First-principles data

Calculations on elpasolite AlNaK₂F₆ with HSE06 hybrid DFT yield a calculated VBM–CBM gap of 9.42 eV. Calculations on Na3As-type Na₃Sb with HSE06@PBE yield a calculated VBM–CBM gap of 1.01 eV. Experiment gives it a band gap of 1.1 eV (hexagonal, n-type photocathode). With HSE06@PBE, we obtain for ZnCdS₂ [#115] a calculated VBM–CBM gap of 2.53 eV. With DFT-LDA, we obtain for HfBr₂ [#225] a calculated VBM–CBM gap of 0.00 eV. With MS2, we obtain for antiperovskite Ca3NBi [Pm-3m] (on the lattice of Ca3NSb) a calculated VBM–CBM gap of 0.40 eV. Calculations on 3C-SiC [#216] (at 9 GPa) with GW (G0W0 from PBE) yield a calculated VBM–CBM gap of 2.14 eV. Experimentally, SiC (β, sphalerite, F-43m) at ambient pressure has a band gap of 2.3 eV (298 K). Calculations on 211 MAX phase AlNb₂C (+3.6% uniaxial strain along [0001]) with GGA-PBE yield a calculated VBM–CBM gap of 0.00 eV. In the lab, unstrained AlNb2C (P63/mmc) shows a band gap of 0 eV (a metal, no gap). With DFT-LDA, we obtain for BaSe3 [P-421m] a calculated VBM–CBM gap of 0.86 eV. In the lab, BaSe3 (P-421m) shows a band gap of 1.6 eV (powder, optical absorption edge). With DFT-LDA, we obtain for AlGa₂N₃ [#119] a calculated VBM–CBM gap of 2.64 eV. When AlGa2N3 (alloy, P63mc) is measured, the band gap is 4.09 eV (film, photoluminescence peak). With GW (G0W0 from PBE), we obtain for antifluorite Li₂Te [#225] (+2.4% uniaxial strain along [111]) a calculated VBM–CBM gap of 3.59 eV. Calculations on HfZr₂C₃ [#139] (on the lattice of Zr2TaC3) with optB88-vdW yield a calculated VBM–CBM gap of 0.00 eV. Calculations on AlH₃ [#167] (-1% biaxial strain in the (10-10) plane) with DFT-LDA yield a calculated VBM–CBM gap of 2.44 eV. As measured, unstrained AlH3 (R-3c) has an optical gap of 3.72 eV (powder, UV-vis diffuse reflectance absorption edge). Calculations on 2H-Si (+1.5% biaxial strain in the (10-10) plane) with GW (G0W0 from PBE) yield a calculated VBM–CBM gap of 0.80 eV. Experimentally, unstrained Si (4-layer polytype, P63/mmc) has a band gap of 1.2 eV (optical transmission). With PBEsol+D3, we obtain for hexagonal La₂O₂S (at 4 GPa) a calculated VBM–CBM gap of 3.03 eV. Calculations on L12 InPt₃ (-1.5% biaxial strain in the (001) plane) with GGA-PBE yield a calculated VBM–CBM gap of 0.00 eV. When unstrained InPt3 (Cu3Au type, Pm-3m) is measured, the band gap is 0 eV (a metal, no gap). Calculations on B1 CaTe with DFT-LDA yield a calculated VBM–CBM gap of 1.27 eV. In experiments on it, the optical gap is 4.1 eV. Calculations on VInBa₂O₆ [#225] with r2SCAN meta-GGA yield a calculated VBM–CBM gap of 2.02 eV. Calculations on GeSiC₂ [#115] (+2% biaxial strain in the (100) plane, other dimensions held) with GGA-PBEsol yield a calculated VBM–CBM gap of 1.27 eV. Calculations on VNb2N3 [P-6m2] with r2SCAN meta-GGA yield a calculated VBM–CBM gap of 0.00 eV. Calculations on TaAl2 [I4/mmm] with GGA-PBEsol yield a calculated VBM–CBM gap of 0.00 eV. Calculations on Mg₂Si [#225] with DFT-LDA (remark: doubtful: the gap is so narrow that the bands may be crossed or inverted) yield a calculated VBM–CBM gap of 0.12 eV. Experiment gives Mg2Si (Fm-3m) a band gap of 0.77 eV (antifluorite, 0 K). Calculations on Al₄Ba [#69] with HSE06 hybrid DFT yield a calculated VBM–CBM gap of 0.00 eV. With GGA-PBEsol, we obtain for Al₂TiB₆ [#166] a calculated VBM–CBM gap of 0.00 eV. With HSE06@PBE, we obtain for InBPSb [#160] a calculated VBM–CBM gap of 1.01 eV.